Computed values

1. monoclinic NiFe intermetallic (C2/c, monoclinic): MACE-MPA-0 (machine-learned potential) volume 11.4 Å³ per atom [expt.: NiFe (P4/mmm): volume = 11.49 Å³/atom (diffraction)]
2. hexagonal Be$_{2}$Mn intermetallic (P6$_{3}$/mmc, hexagonal), biaxial ε$_{∥}$ = -0.8%, (0001) plane: DFT (PBE) volume 8.2 Å³ per atom
3. monoclinic barium strontium titanium oxide (BaSrTi$_{2}$O$_{6}$) (Cm, monoclinic), [010] axis strained uniaxially by -1%: SevenNet-0+D3(BJ) (machine-learned potential) volume 12.5 Å³ per atom
4. tetragonal Ni$_{3}$Fe intermetallic (I4/mmm, tetragonal), biaxial ε$_{∥}$ = +1.2%, (001) plane: CHGNet 0.3.0 (machine-learned potential) volume 11.0 Å³ per atom [expt.: unstrained Ni3Fe (Pm-3m): volume = 11.14 Å³/atom (diffraction)]
5. tetragonal GeSi$_{5}$N$_{8}$ (I$\bar{4}$, tetragonal), biaxial ε$_{∥}$ = +1.5%, (100) plane: PET-OMat-S (machine-learned potential) volume 10.2 Å³ per atom
6. tetragonal scandium aluminum nitride (ScAlN$_{2}$) (P4/mmm, tetragonal): DFT (PBE) volume 10.2 Å³ per atom
7. B1 CsBr: DFT-LDA volume 44.1 Å³ per atom
8. tetragonal Ga$_{7}$As$_{6}$Sb (I$\bar{4}$m2, tetragonal), biaxial ε$_{∥}$ = +0.8%, (001) plane: DFT (PBEsol) volume 23.7 Å³ per atom
9. trigonal indium gallium nitride (InGa$_{5}$N$_{6}$) (P31m, trigonal), biaxial ε$_{∥}$ = +1%, (10$\bar{1}$0) plane: GFN1-xTB (tight binding) volume 13.7 Å³ per atom
10. orthorhombic tungsten titanium oxide (WTiO$_{4}$) (Cmmm, orthorhombic), [001] axis strained uniaxially by -1%: DFT (PBE) volume 10.9 Å³ per atom
11. InTe (C2/m): PET-OMat-S+D3(BJ) (machine-learned potential) volume 30.5 Å³ per atom [expt.: InTe (Fm-3m): volume = 29.22 Å³/atom (diffraction)]
12. LiOsO3 (R-3c): DFT (PBE) volume 10.1 Å³ per atom
13. monoclinic CuF2 (P21/c): MACE-MPA-0 (machine-learned potential) (remark: not the ground state) volume 12.3 Å³ per atom [expt.: volume = 11.45 Å³/atom (diffraction)]
14. Ba2ZrTiO6 (P4/mmm), +3% uniaxial strain along [110]: rigid-ion Morse (force field) volume 14.1 Å³ per atom
15. monoclinic Hf$_{3}$Si$_{3}$As$_{8}$ (C2, monoclinic): DFT (PBEsol) volume 21.5 Å³ per atom
16. orthorhombic SiTeO$_{4}$ (Cmmm, orthorhombic): DFT (PBE) volume 11.2 Å³ per atom